## MnP, (100) film, about 8 Å thick, with Te for the outermost P
HSE06 results
theoretical bandgap energy: 0.00 eV

## WS₂ (P6₃/mmc)
HSE06@PBE results
theoretical bandgap energy: 1.34 eV
measured: band gap 1.3 eV (2H, indirect)

## NiSnSb2 (R3m)
LDA results
theoretical bandgap energy: 0.00 eV

## Ba2ZrSnO6 (P4/mmm)
HSE06@PBE results
theoretical bandgap energy: 5.21 eV
measured: BaZr0.5Sn0.5O3 (alloy, Pm-3m): band gap 4.2 eV (UV-vis diffuse reflectance at room temperature)

## matlockite-type BaFCl(100) slab, film 8.9 angstroms in thickness
HSE06@PBE results
theoretical bandgap energy: 6.38 eV

## GeSb₂Se₂Te₂ (R3m), ultrathin sheet, 2 layers thick
r2SCAN+rVV10 results
remark: doubtful: the gap is so narrow that the bands may be crossed or inverted
theoretical bandgap energy: 0.14 eV

## zincblende ZnTe(110) slab, film 8.6 angstroms in thickness
HSE06 results
theoretical bandgap energy: 2.78 eV
measured: bulk ZnTe (F-43m): band gap 2.39 eV (2 K)

## GaBAsSb(112̄0) slab (R3m), film 7.6 angstroms in thickness
PBE results
theoretical bandgap energy: 0.62 eV

## ordered GaP₀.₂As₀.₈(112̄0) slab (R3m), film 8.1 angstroms in thickness
r2SCAN+D3(BJ)-ATM results
theoretical bandgap energy: 1.38 eV
measured: bulk GaP0.2As0.8 (alloy, F-43m): band gap 1.62 eV (300 K)

## rocksalt MgO(110) slab, film 4.5 angstroms in thickness
RPBE+D3 results
theoretical bandgap energy: 1.41 eV
measured: bulk MgO (Fm-3m): band gap 7.8 eV (direct)

## AlTaO4 (C2/m), (100) surface, 11.6 Å film
PBEsol results
theoretical bandgap energy: 3.91 eV

## ScNi₄N₅ (P4/mmm)
PBEsol results
theoretical bandgap energy: 0.00 eV

## SiO₂(110) slab (I4̄), film 18.8 angstroms in thickness
HSE06@PBE results
theoretical bandgap energy: 5.67 eV
measured: bulk SiO2 (phase not stated): band gap 9.0 eV (300 K)

## SnPtS2Se2 (Pm), sheet, 1 layer
HSE06@PBE results
theoretical bandgap energy: 1.58 eV

## B3 MgSe(110) slab, film 6.3 angstroms in thickness
vdW-DF results
theoretical bandgap energy: 2.50 eV
measured: bulk MgSe (zincblende, F-43m): band gap 4.0 eV

## ordered Sb₂Se₁.₅Te₁.₅(010) slab (C2/m), film 8.3 angstroms in thickness
HSE06 results
theoretical bandgap energy: 1.37 eV
measured: bulk Sb2Se1.5Te1.5 (alloy): optical gap 0.09 eV (optical properties)

## ordered Cs₂Sb₁.₅P₁.₅ (Cm)
PBE results
theoretical bandgap energy: 0.51 eV

## alpha-SnS (Pnma)
HSE06@PBE results
theoretical bandgap energy: 1.42 eV
measured: band gap 1.06 eV (single crystal, XPS and inverse photoemission)

## Al₃InAsSb₃(112̄0) slab (R3m), film 13.0 angstroms in thickness
HSEsol results
theoretical bandgap energy: 0.78 eV

## HfTaSi (Ima2), (010) surface, 12.6 Å film
PBEsol results
theoretical bandgap energy: 0.00 eV

## 3C-GaP(110) slab, film 17.3 angstroms in thickness
HSE06@PBE results
theoretical bandgap energy: 1.70 eV
measured: bulk GaP (zincblende, F-43m): band gap 2.27 eV (300 K, indirect)

## CdZn₂O₃ (Cm)
PBE0@PBE results
theoretical bandgap energy: 2.45 eV

## InGaAl₂O₆ (Pm)
vdW-DF-cx results
theoretical bandgap energy: 2.44 eV

## GaAl₂N₃(112̄0) slab (P3m1), film 7.8 angstroms in thickness
PBEsol results
theoretical bandgap energy: 2.02 eV
measured: GaAl2N3 (alloy, P63mc): band gap 4.87 eV (film, optical transmittance and reflectance)